Simulation summary

Compound  Symmetry  Method  Cell volume per atom [Å³/atom]  experimental value
AlFe4Si3  P4/mmm, no. 123  DFT-r2SCAN  10.4  -
Pu2BeCaN4  Cmcm, no. 63  DFT-r2SCAN  13.6  -
Li2TlSbBr6  R-3  r²SCAN+rVV10  31.9  -
Al2Pd9Cr  P4/mmm, no. 123  DFT-r2SCAN  14.6  -
MnB2S4O16  P2_1/c, no. 14  r²SCAN+U  12.2  -
Be17Zr2  R-3m, no. 166  DFT-r2SCAN  9.4  -
C14H18F6N2O2  P-1, no. 2  r²SCAN+rVV10  8.5  volume = 8.96 Å³/atom (105 K, diffraction)
GaCu8  I4/mmm, no. 139  DFT-r2SCAN  11.8  -
CuIrRh  P6_3mc, no. 186  DFT-r2SCAN  13.3  -
Hf  Cmcm  DFT-r2SCAN  22.2  Hf (P63/mmc): volume = 22.35 Å³/atom (diffraction)
auerbakhite (MnTl2As2S5)  -  DFT-r2SCAN  25.1  volume = 24.42 Å³/atom (293 K, diffraction)
Zn12Sm  I4/mmm, no. 139  DFT-r2SCAN  15.2  volume = 15.98 Å³/atom (diffraction)
Mn5Si3  I4mm, no. 107  DFT-r2SCAN  12.0  Mn5Si3 (P63/mcm): volume = 12.38 Å³/atom (diffraction)
wadeite-type TiTl2Si3O9  -  DFT-r2SCAN  13.6  -
ZnCuLa  C2/m, no. 12  DFT-r2SCAN  20.8  -
Ir2SmP2  P4/nmm, no. 129  DFT-r2SCAN  16.3  -
NbSn6OF15  Cc, no. 9  DFT-r2SCAN  17.7  -
Ni4La2SbP3  P-4m2, no. 115  DFT-r2SCAN  16.6  -
Al4AgCa  Cmcm, no. 63  DFT-r2SCAN  19.4  -
SnHg2I2  Cmmm, no. 65  r²SCAN+rVV10  36.0  -
GaCo2Ca2  Immm, no. 71  DFT-r2SCAN  19.5  -
PtNi4Ti  F-43m, no. 216  DFT-r2SCAN  12.0  -
La7GaBi2N2  I4/mmm  r²SCAN+rVV10  28.1  -
C16H19IO3S  P-1, no. 2  r²SCAN+rVV10  9.5  -